compound, symmetry, case, experiment, method, remark, result
hcp Mg, -, -, volume = 23.79 Å³/atom (diffraction), BLYP, -, average volume per atom 23.2 Å³ per atom
Hf2ZrTiN4, P2/m, -, -, DFT (PBE), -, average DOS within approximately ±0.2 eV of the Fermi level 0.392 states/eV per atom
B₃AlP₃As, P3m1, -, -, rSCAN, doubtful: the gap is so narrow that the bands may be inverted, harmonic average of the effective mass of holes over crystal directions 0.380 m_0
Sn₂ScNaO₆, I4̄2m, -, -, DFT (PBE), -, harmonic average of the effective mass of holes over crystal directions 1.095 m_0
cubic PbCsF₃, -, +0.75% biaxial strain in the (001) plane, -, PBE+D3, doubtful; without LO-TO splitting, ω_max(Γ) 182 cm-1
hexagonal diamond Si, -, -1% biaxial strain in the (10-10) plane, -, spline MEAM (force field), -, strain-induced change in total energy 2.575 meV per atom; ⟨σ∥⟩ (tension positive) -2.029 GPa
VMnBa₂O₆, Pmm2, -, -, HSE06 hybrid DFT, -, calculated E_gap 0.00 eV
MnLiAs, P4/nmm, +2% uniaxial strain along [110], -, PET-OMat-S (machine-learned potential), -, strain-induced change in total energy 2.574 meV per atom; uniaxial tensile stress (negative in compression) 2.669 GPa
RuMo, P6̄m2, "-3.6% biaxial strain in the (0001) plane, other dimensions held", -, DFT-LDA, -, average DOS within approximately ±0.2 eV of the Fermi level 0.765 states/eV per atom; mean Fermi velocity ⟨vF⟩ 6.042 10⁵ m/s
CuInO, Pma2, -, -, rVV10, -, enthalpy of formation -0.60 eV per atom
CdZn2O3, Cm, +2.25% shear strain between [100] and [010], -, PBE0@PBE, -, calculated minimum direct energy gap 2.514 eV
zircon-type ZrSiO₄, -, -0.75% biaxial strain in the (001) plane, -, DFT (PBEsol), -, strain perpendicular to the (001) plane 0.505 %
Cr₂Ti₅N₇, C2/m, C2/m order with 38% unlike pairs, -, SevenNet-0 (machine-learned potential), -, average volume per atom 9.4 Å³ per atom
InCu₂ScO₄, P2/m, -, -, revPBE, -, average volume per atom 14.1 Å³ per atom
AgGdSSe, I4₁md, -, -, SevenNet-l3i5 (machine-learned potential), without LO-TO splitting, ω_max(Γ) 257 cm-1
WSnS₂Se₂, P3m1, -, -, r²SCAN+rVV10, -, average volume per atom 21.9 Å³ per atom